Lu3V3C5 in P63/mmc | GGA-PBE | lattice parameter along the a axis 3.449 Å | c-axis length 28.17 Å
B2 NiTi in Pm-3m | r²SCAN | lattice parameter along the a axis 2.991 Å | D_calc 6.613 g/cm³ | average nearest-neighbor distance 2.590 Å; vs expt.: a = 2.996 Å (cubic, X-ray diffraction), density = 6.45 g/cm³ (austenite, typical value for wire)
Cu2PF in R-3m, at 6 GPa | GGA-PBEsol | lattice parameter along the a axis 2.922 Å | c-axis length 18.68 Å | D_calc 6.388 g/cm³ | average nearest-neighbor distance 2.294 Å | shortest bond length from P to its first coordination sphere 2.299 Å | longest P–neighbour distance in the first coordination sphere 2.299 Å
HfTiS4 in P-4m2 | GGA-PBEsol | lattice parameter along the a axis 4.252 Å | c-axis length 6.177 Å | D_calc 5.272 g/cm³ | average nearest-neighbor distance 2.458 Å
FeSi-type OsSi in P213, -1% biaxial strain in the (111) plane | GGA-PBEsol | lattice parameter along the a axis 4.721 Å | D_calc 13.79 g/cm³ | average nearest-neighbor distance 2.378 Å | shortest bond length from Os to its first coordination sphere 2.373 Å | longest Os–neighbour distance in the first coordination sphere 2.427 Å | strain perpendicular to the (111) plane 0.597 %; vs expt.: unstrained OsSi (FeSi type, P213): density = 13.71 g/cm³; unstrained OsSi (P213): a = 4.729 Å
Sc7Hf4Co4 in Fm-3m | GGA-PBE | lattice parameter along the a axis 13.16 Å
Ba5Nb2V2O15 in P-3m1 | PBE+U | lattice parameter along the a axis 5.780 Å | c-axis length 11.80 Å
RbKV2F10 in Pmc21 | PBE+U | lattice parameter along the a axis 5.746 Å | unit cell dimension b 7.844 Å | c-axis length 10.25 Å